Simulation summary

## TaW$_2$ (space group Fmmm)
CHGNet 0.3.0 (machine-learned potential) results
cell volume per atom: 17 Å³ per atom

## AgNO$_3$ (space group R$\bar{3}$c)
LDA results
arithmetic mean of the Voigt and Reuss shear moduli: 11.35 GPa
E$_{VRH}$: 32.08 GPa
elastic constant C$_{11}$: 96.69 GPa
elastic constant C$_{12}$: 68.83 GPa
elastic constant C$_{13}$: 54.57 GPa

## ordered Hf$_{0.25}$Ti$_{0.75}$Si$_{0.5}$Ge$_{0.5}$ (space group Pm), +2% uniaxial strain along [100]
r²SCAN results
N(E) within ~0.2 eV of E$_F$: 0.260 states/eV per atom

## zinc-blende CdTe (space group F-43m), +3% biaxial strain in the (111) plane, other dimensions held
GGA-PBE results
remark: without LO-TO splitting
top zone-centre optical mode: 121 cm⁻¹
experiment: unstrained CdTe (F-43m): highest zone-centre phonon = 141 cm⁻¹ (Raman scattering)

## V$_6$PtSi (space group Pm$\bar{3}$)
GGA-PBEsol results
remark: doubtful: it includes the strain energy of another functional's geometry
formation enthalpy: -0.5 eV/atom

## LiNbF$_3$ (space group P6$_3$/mmc)
r²SCAN results
formation enthalpy: -2.2 eV/atom

## ordered Ta$_{0.5}$Nb$_{0.5}$N (space group Cm)
GGA-PBE results
formation enthalpy: -1.2 eV/atom

## ZrSnO$_4$ (space group Cmmm)
GGA-PBE results
wavenumber of the lowest-lying optical phonon at the Brillouin zone centre (negative if imaginary): 126.2 cm⁻¹

## ordered Zn$_{0.8}$Hg$_{0.2}$S (space group I$\bar{4}$m2)
MACE-MPA-0 (machine-learned potential) results
remark: without LO-TO splitting
top zone-centre optical mode: 300 cm⁻¹

## TaNbTe5 (space group Pm), at 8 GPa
GGA-PBE results
remark: doubtful
N(E) within ~0.2 eV of E$_F$: 0.616 states/eV per atom

## BiSbS$_3$, two-dimensional crystal
GLLB-SC results
m$_e$*: 0.21 mₑ

## In$_2$GeHfO$_7$ (space group Cm)
GGA-PBEsol results
m$_e$*: 0.36 mₑ